According to LAK, monoclinic ReWMoS5Te (space group Cm, No. 8) (remark: doubtful: it includes the strain energy of another functional's geometry) has a formation energy from the elements of -0.60 eV per atom.
According to PET-OMAD-S (machine-learned potential), trigonal AlScN2 (space group P3m1, No. 156) (-2.4% (0001) biaxial strain) has an energy relative to the unstrained structure of 10.29 meV atom⁻¹ and a direction-averaged in-plane stress σ_ip (positive for tension) of -6.035 GPa.
At the WC level, orthorhombic NbRbSe3 (space group Cmc21, No. 36) (+2% biaxial strain parallel to (001), zero out-of-plane strain) (remark: doubtful: the gap is so narrow that the bands may be crossed or inverted) shows a theoretical lowest direct band-gap energy E_dir of 0.046 eV.
According to r²SCAN+D3(BJ), AlGaZnO4 (space group R3m) has a one-third of the trace of the high-frequency dielectric tensor of 3.619, a zero-frequency electronic refractive index (directional average) of 1.902 and a Δn (n_e − n_o) of 0.025.
At the GGA-PBEsol level, Ba2ScAsS6 (space group Fm-3m) shows a B_0 of 60 GPa.
At the GGA-PBEsol level, orthorhombic Ag2Cu2ScMg (space group Imm2, No. 44) shows a formation energy from the elements of -0.16 eV per atom.
At the PET-OMat-S (machine-learned potential) level, tetragonal CaSrCl4 (space group P4/mmm, No. 123) (remark: doubtful: the cell and its end members may not have kept one structure) shows an E_mix (ref. SrCl2 and CaCl2, both Fm-3m) of 6.704 meV atom⁻¹.
At the r2SCAN meta-GGA level, Sr8Co3Ru (space group Pm-3m) shows a theoretical band gap E_g of 0.00 eV.
According to r2SCAN meta-GGA, tetragonal MgBeSe2 (space group I-42d, No. 122) (remark: without LO-TO splitting) has a highest phonon wavenumber at q = 0 (without LO–TO splitting) of 498 cm^-1.
According to HSEsol, tetragonal TaCuNa2S4 (space group I-42m, No. 121) (remark: doubtful) has a m_h* (harmonic average over directions) of 1.489 m_0.
At the SCAN+rVV10 level, Ta3W5 (space group P4/mmm) shows a theoretical band gap E_g of 0.00 eV.
At the GGA-PBEsol level, HfSnO4 (space group Cmmm) (-1.5% biaxial strain in the (001) plane) shows a theoretical band gap E_g of 2.41 eV.
According to r2SCAN meta-GGA, ullmannite-type IrSbSe has a static ε_r of 20.4.
According to HSE06 hybrid DFT, tetragonal Zn8SeTe7 (space group P-4m2, No. 115) has a theoretical band gap E_g of 2.13 eV.
According to GFN1-xTB (tight binding), trigonal Mo3S5Se (space group P3m1, No. 156) (remark: doubtful: it relaxed to a cell whose proportions differ from the given one's by over 8%) has a CBM effective mass of 0.81 m_0.
At the r²SCAN+rVV10 level, orthorhombic Pt3MnO6 (space group Cmmm, No. 65) (remark: not the ground state) shows a highest spin magnetic moment among all atomic sites of 4.384 μB.
At the MACE-MPA-0 (machine-learned potential) level, cubic GaMn2W (space group Fm-3m, No. 225) shows a volume of 13.2 Å³ per atom.
At the GGA-PBEsol level, orthorhombic CuSrO2 (-3% (010) biaxial strain) (remark: doubtful: a missing or small moment may come from starting with too little spin, or none) shows a theoretical band gap E_g of 0.00 eV. When unstrained CuSrO2 (Cmcm) is measured, the band gap is 1.42 eV (single crystal, 300 K, polarized absorption).
At the PET-OMAD-S (machine-learned potential) level, rhombohedral V3ZrTi4C4 (space group R3m, No. 160) shows a Voigt–Reuss–Hill shear modulus of 55.82 GPa, an E_Hill of 149.2 GPa, an elastic constant C11 of 245.8 GPa, an elastic constant C12 of 108.0 GPa, an elastic constant C13 of 94.52 GPa and an elastic constant C33 of 287.8 GPa.
At the GGA-PBEsol level, Ta3Pd (space group Pm-3n) shows a Poisson's ratio ν_H in the Hill approximation of 0.314, a longitudinal sound speed in the polycrystalline material of 4.687 km s⁻¹, a polycrystalline transverse sound velocity of 2.441 km s⁻¹ and a Debye temperature from elastic wave velocities of 316.8 K.
According to HSE06 hybrid DFT, hexagonal MoTiCAs (space group P-6m2, No. 187) has a volume of 12.9 Å³ per atom.
According to SevenNet-l3i5 (machine-learned potential), rutile-type ruthenium(IV) oxide (+1.5% (110) biaxial strain) has a volume of 11.0 Å³ per atom. As measured, unstrained RuO2 (P42/mnm) has a volume of 10.45 Å³/atom (diffraction).
According to MACE-MPA-0 (machine-learned potential), monoclinic Ir3Rb2CsO6 (space group Cm, No. 8) has a formation energy from the elements of -0.88 eV per atom.
At the HSE06 hybrid DFT level, monoclinic Ag4KCsRb2Te4 (space group C2/m, No. 12) shows a maximum zone-centre phonon frequency ω_max of the modelled cell of 140.8 cm^-1 and an E_mix (ref. RbKAg2Te2 and RbCsAg2Te2, both P-3m1) of 7.177 meV atom⁻¹.